| Crystal | Symmetry | Case | Theory | Remark | Result | expt. |
|---|---|---|---|---|---|---|
| Sc2Mg3Ru | P4/mmm, No. 123 | - | r2SCAN+rVV10 | - | bulk modulus B 61 GPa | - |
| Ra2BiFeS5 | Pnma, No. 62 | - | r2SCAN+rVV10 | - | volume 28.0 Å^3/atom | - |
| BaCd2O3 | P-3m1 | pH: 7 | a Pourbaix diagram (r2SCAN, with tabulated energies of ions and oxides) | - | ΔG_pbx (pH 7, 1.23 V) 0.63 eV per atom; proportion of atoms other than O and H forming aqueous or gaseous species at 1.23 V and pH 7 100 %; volume of O-bearing solid corrosion products normalized to the volume of material consumed (pH 7, 1.23 V) 0.0 | - |
| Ba5Co4MnO14 | P21, No. 4 | S(i) | r2SCAN+U | - | change in cell volume induced by one extra sulfur atom 24.0 Å3; M_tot(host cell + one S atom) − M_tot(host cell) -4 Bohr magnetons | - |
| Ho2MgGe2(210) slab | P4/mbm, No. 127 | - | r²SCAN | - | γ_surf 1.43 J m⁻² | - |
| CuZn3O(PO4)2(11-1) slab | C2/m, No. 12 | - | r²SCAN | - | ionization potential 6.86 eV | - |
| Na2HgSiTe4(110) slab | I-42m, No. 121 | - | r2SCAN+rVV10 | - | γ_surf 0.29 J m⁻² | - |
| Ti4AlC3 | P63/mmc, No. 194 | C(i) | r²SCAN | - | binding energy for single-C insertion -0.80 eV; change in cell volume induced by one extra carbon atom 2.1 Å3; M_tot(host cell + one C atom) − M_tot(host cell) 0.00 Bohr magnetons | - |
| NaAg2SbS4 | P3221, No. 154 | - | DD-RSH-CAM with spin-orbit coupling | - | computed minimum direct energy gap less the fundamental gap with the dielectric-dependent range-separated hybrid DD-RSH-CAM 0.21 eV | - |
| V7Ga | I4/mmm | - | PBEsol | - | volumetric mass density 6.74 g/cm^3; energy above the convex hull of competing phases 63 meV/atom; electronic density of states at the Fermi level N(EF) 1.55 per eV per atom | - |
| rh-In2O3 | - | - | HSE06 | - | volume 12.7 Å^3/atom | volume 12.61 Å³/atom (diffraction) |
| Li2SnSiS4 | I-42m | - | PBEsol | - | ΔEf -0.92 eV per atom | - |
| Lu2Sn2O7 | Fd-3m, No. 227 | - | r2SCAN+rVV10 | - | volumetric mass density 8.54 g/cm^3; energy above the convex hull of competing phases -33 meV/atom; atomisation energy per atom 6.11 eV per atom | - |
| Pr12Ni6Sb | Im-3 | - | r2SCAN+rVV10 | 4f moments left out | magnetic moment per atom 0.00 μB per atom | - |
| MgRu2Si(110) slab | Fm-3m, No. 225 | - | the study of adsorption in HSE06 (starting from r2SCAN's structures) | - | E_ads of CO (HSE06) -2.585 eV | - |
| ordered Mn3Ge0.5Si0.5 | C2/m, No. 12 | - | r²SCAN | - | Wulff-shape surface energy Σγ_hkl A_hkl/ΣA_hkl 1.468 J m⁻²; equilibrium crystal shape (ECS) flatness 1.05; elongation of the equilibrium morphology 1.01; Wulff crystal sphericity 0.92; nanoparticle formation energy (size 5 nm) -0.019 eV per atom | - |
| Pd7Cu | Fm-3m | - | r²SCAN | - | bulk modulus B 180 GPa | - |
| ErCoC2(111) slab | Amm2, No. 38 | no spin | r²SCAN | - | γ_surf 1.75 J m⁻² | - |
| Hg2CdTe3 | Cc | (13-3) surface | r2SCAN+rVV10 | - | γ_surf 0.30 J m⁻² | - |
| HgTl6 | R-3 | - | r2SCAN+rVV10 | - | bulk modulus B 37 GPa | - |
| CaCdO2 | R-3m | (10-14) surface | r2SCAN+rVV10 | - | ionization potential 4.67 eV | - |
| Ag2SeO4 | Fddd, No. 70 | - | r2SCAN+rVV10 | - | volumetric mass density 6.11 g/cm^3; energy above the convex hull of competing phases -48 meV/atom; atomisation energy per atom 3.46 eV per atom | - |
| ZrBi | P63/mmc, No. 194 | - | r²SCAN | - | ΔEf -0.39 eV per atom | - |
| ordered MgSn0.5Ge0.5P2 | I-4, No. 82 | - | r2SCAN+rVV10, without spin-orbit coupling, over all directions | - | electron band mass 0.55 m₀ | - |
| Nb5Ge3B | P63/mcm, No. 193 | - | r²SCAN | - | volumetric mass density 8.32 g/cm^3; energy above the convex hull of competing phases -10 meV/atom; atomisation energy per atom 6.17 eV per atom; electronic density of states at the Fermi level N(EF) 0.49 per eV per atom | - |
| RbPdCd3(0001) slab | R-3m, No. 166 | - | r2SCAN+rVV10 | - | γ_surf 0.63 J m⁻² | - |
| ordered Sn0.9375Si0.0625H4(1-20) slab | P1, No. 1 | - | r2SCAN+rVV10 | - | γ_surf 0.09 J m⁻² | - |
| pyrochlore Y2Ge2O7 | Fd-3m | temperature: 300 | Boltzmann equation in PET-MAD, on a structure that the potential relaxed and DFT didn't | - | mean LTC at room temperature (phonon Boltzmann equation, machine-learned force field) 8.47 W/m-K; phonon thermal conductivity in the direction of highest conductivity at room temperature from Boltzmann transport calculations with an ML potential 8.47 W/m-K; lowest directional lattice thermal conductivity at room temperature from the Boltzmann transport equation with a machine-learning interatomic potential 8.47 W/m-K; κL anisotropy (max/min) at room temperature from the phonon BTE with an ML potential 1.00; MLIP-BTE average κ_lat at room temperature with no isotope scattering 8.51 W/m-K; average phonon linewidth as a percentage of frequency at room temperature from a BTE calculation with a machine learning potential (MLP) 1.88 % | - |
| Cs3Mn2Br7 | I4/mmm, No. 139 | - | r2SCAN+rVV10 | - | ΔEf -1.68 eV per atom | - |
| CoIn7As8S32 | I-4 | - | HSE06 | - | computed energy band gap 1.67 eV | - |
| Zn4BeS5 | I-4m2 | (101) surface | r2SCAN+rVV10 | - | γ_surf 0.81 J m⁻² | - |
| Ho3ONSe2 | C2/m | - | r²SCAN | - | bulk modulus B 84 GPa | - |